r2SCAN gives Sc$_{8}$CSe$_{3}$S$_{4}$ (space group R-3m) a states at the Fermi level of 0.44 per eV per atom.
r2SCAN predicts that SrScZrPt$_{2}$ (space group I-4m2) has a unscreened plasma energy of free electrons of 2.79 eV, a lowest plasmon of 11.36 eV, a sunlight absorbed by an opaque piece of 51 %, a daylight through a 10 nm film of 31 %, a width of hyperbolic range of 0.00 eV and a mean interband ε2 from 800 to 2500 nm of 27.
r2SCAN gives AuGe$_{2}$ (space group C2/c) a states at Fermi level with spin-orbit coupling of 0.36 per eV per atom.
r2SCAN predicts that HfZrTi (space group P-6m2) has a magnetic moment of 0.05 μB per atom.
HSE06 gives Ba$_{3}$Ga$_{2}$N$_{4}$ (space group Pnna) a computed band gap of 2.63 eV.
r2SCAN+rVV10 gives CoIn$_{2}$Te$_{4}$ (space group I-42m) an electron effective mass of 0.45 electron masses.
r2SCAN+rVV10 gives Cs2KYCl6 (space group P21/c) an electron mass (at 4° from the normal to the ab plane) of 2.0 m_e, an electron mass (along b) of 3.3 m_e and an electron mass (at 4° from a) of 3.6 m_e.
r2SCAN gives ScTiPd$_{4}$Al$_{2}$ (space group P4/mmm) a nearest neighbours (Pd–Al) of 2.67 Å, a nearest neighbours (Ti–Pd) of 2.67 Å and a nearest neighbours (Sc–Pd) of 2.76 Å.
r2SCAN predicts that Nb$_{4}$CoGa (space group P4/mcc) has a resistivity times mean free path along worst axis of 19.0 ×10⁻¹⁶ Ω m².
r2SCAN predicts that Zr$_{5}$Co$_{3}$ (space group P6$_{3}$/mcm) has a states at the Fermi level of 0.79 per eV per atom.
r2SCAN gives Sc$_{3}$RuAu$_{2}$ (space group P4/mmm) a mean Bader basin volume (Sc) of 10.6 Å³, a mean Bader basin volume (Ru) of 24.3 Å³ and a mean Bader basin volume (Au) of 26.8 Å³.
r2SCAN predicts that Hf$_{2}$CuZn$_{3}$ (space group Fmmm) has an electrons per atom (filled shells, Hf 5d) of 3.6, a band centre from the Fermi level (filled shells, Hf 5d) of -2.12 eV, an electrons per atom (filled shells, Cu 3d) of 9.7, a band centre from the Fermi level (filled shells, Cu 3d) of -3.32 eV, an electrons per atom (filled shells, Zn 3d) of 9.9 and a band centre from the Fermi level (filled shells, Zn 3d) of -7.36 eV.
r2SCAN predicts that CeNi$_{5}$Sn (space group P6$_{3}$/mmc) has a volume of 14.2 Å³ per atom. As measured, it has a volume of 14.68 Å³/atom (diffraction).
r2SCAN+rVV10 predicts that K2Y2NpS6 (space group C2/m) has a sizes of spin moments (with spin-orbit coupling, Np) of 2.77 μB.
r2SCAN+U shifted to the HSE06 gap predicts that Zn$_{2}$Fe$_{3}$CrO$_{8}$ (space group R-3m) has an onset of direct absorption at 1 per μm of 3.07 eV, a computed onset above band gap of 0.20 eV, an onset of direct absorption at 10 per μm of 3.93 eV, a direct absorption at 589 nm of 0.00 per μm and an efficiency of an ideal solar cell 0.5 μm thick by direct absorption of 3.5 %.
r2SCAN gives YMnRuC2 (space group I-4m2) a plasma frequency of 3.92 eV, a rms Fermi velocity of 4.24 ×10⁵ m/s, a resistivity times mean free path of 15.1 ×10⁻¹⁶ Ω m², a lowest plasma frequency of 2.96 eV, a highest plasma frequency of 4.32 eV and a resistivity times mean free path along best axis of 12.9 ×10⁻¹⁶ Ω m².